When cubic perovskite BaNbO$_{3}$ [Pm-3m] (+1% biaxial strain in the (111) plane, other dimensions held) is calculated with GGA-PBEsol, the calculated band gap E$_{g}$ is 0.00 eV. We ran rSCAN on TiNbMo$_{3}$Al$_{3}$ [Pmm2] (+1.5% shear strain between [100] and [001]) and found that its calculated band gap E$_{g}$ is 0.00 eV. When CdSnZn2O4 [P2/m] is calculated with MS-B86bl, the calculated band gap E$_{g}$ is 0.00 eV. We ran LAK on Pb5STe2Se2 [Imm2] (+1.5% uniaxial strain along [010], other dimensions held) and found that its calculated band gap E$_{g}$ is 0.97 eV. Experiment gives unstrained BaIn2O4 (monoclinic, P21/c) a band gap of 2.8 eV (powder, diffuse reflectance). When BaIn2O4 [R-3m] (on the lattice of BaBi2O4) is calculated with TASK, the calculated band gap E$_{g}$ is 1.89 eV. We ran LDA on SnGeSeTe [Pmmm] and found that its calculated band gap E$_{g}$ is 0.00 eV. We ran LDA on TlAgCdS$_{2}$ [P2/c] and found that its calculated band gap E$_{g}$ is 1.11 eV. We ran HSE06@PBE on ordered Ga$_{0.25}$Al$_{0.75}$As$_{0.5}$P$_{0.5}$ [Pm] and found that its calculated band gap E$_{g}$ is 2.11 eV. We ran GFN1-xTB (tight binding) on TaW3S4Se4 [Imm2] (-1.6% biaxial strain in the (010) plane) and found that its calculated band gap E$_{g}$ is 0.00 eV. When Pt$_{2}$PdFe$_{3}$ [P3m1] is calculated with HSE12, the calculated band gap E$_{g}$ is 0.00 eV. We ran GGA-PBEsol on ZrPd$_{6}$Ga [Amm2] (+0.5% biaxial strain in the (001) plane) and found that its calculated band gap E$_{g}$ is 0.00 eV. When MgNb$_{3}$Ir$_{2}$NiIn$_{2}$ [Amm2] (on the lattice of MgZr3Ir2NiIn2) is calculated with HSE12s, the calculated band gap E$_{g}$ is 0.00 eV. We ran r²SCAN on Sc$_{3}$Ru$_{2}$Ga [P4/mmm] (+1% biaxial strain in the (001) plane) and found that its calculated band gap E$_{g}$ is 0.00 eV. Experimentally, P (black phosphorus) has a band gap of 0.3 eV (layered). We ran PBE0 on P [R-3m] and found that its calculated band gap E$_{g}$ is 4.37 eV. When Mn2SnGe [I4mm] is calculated with r²SCAN, the calculated band gap E$_{g}$ is 0.00 eV. We ran HSE on Ta3Pd [Cmcm] and found that its calculated band gap E$_{g}$ is 0.00 eV. We ran GGA-PBEsol on BaMn$_{2}$As$_{2}$O [P4/mmm] (spins up-up-down) and found that its calculated band gap E$_{g}$ is 0.00 eV. We ran GW (G₀W₀@r2SCAN) on LiN3 [R-3m] (+3.38% shear strain between [0001] and [1-100]) and found that its calculated band gap E$_{g}$ is 7.02 eV. We ran HSE06+D3 on CO$_{2}$-III (+1.2% uniaxial strain along [100]) and found that its calculated band gap E$_{g}$ is 8.34 eV. We ran GGA-PBEsol on CdHgSSe [Ima2] (+1% biaxial strain in the (001) plane) and found that its calculated band gap E$_{g}$ is 0.00 eV. We ran GGA-PBEsol on MnAlSbS [R3m] (remark: not the ground state) and found that its calculated band gap E$_{g}$ is 0.00 eV. Measurements on unstrained NbC (Fm-3m) find a band gap of 0 eV (a metal, no gap). We ran BEEF-vdW on NbC [P-6m2] (+1.6% uniaxial strain along [0001]) and found that its calculated band gap E$_{g}$ is 0.00 eV. When unstrained TlPbI3 (Cmcm) is measured, the band gap is 2.25 eV (single crystal). When TlPbI$_{3}$ [Cmcm] (+3.6% biaxial strain in the (001) plane) is calculated with r²SCAN, the calculated band gap E$_{g}$ is 2.43 eV. We ran WC on FeIr$_{2}$Ga$_{3}$ [P4/mmm] (on the lattice of FeCo2Ga3) and found that its calculated band gap E$_{g}$ is 0.00 eV.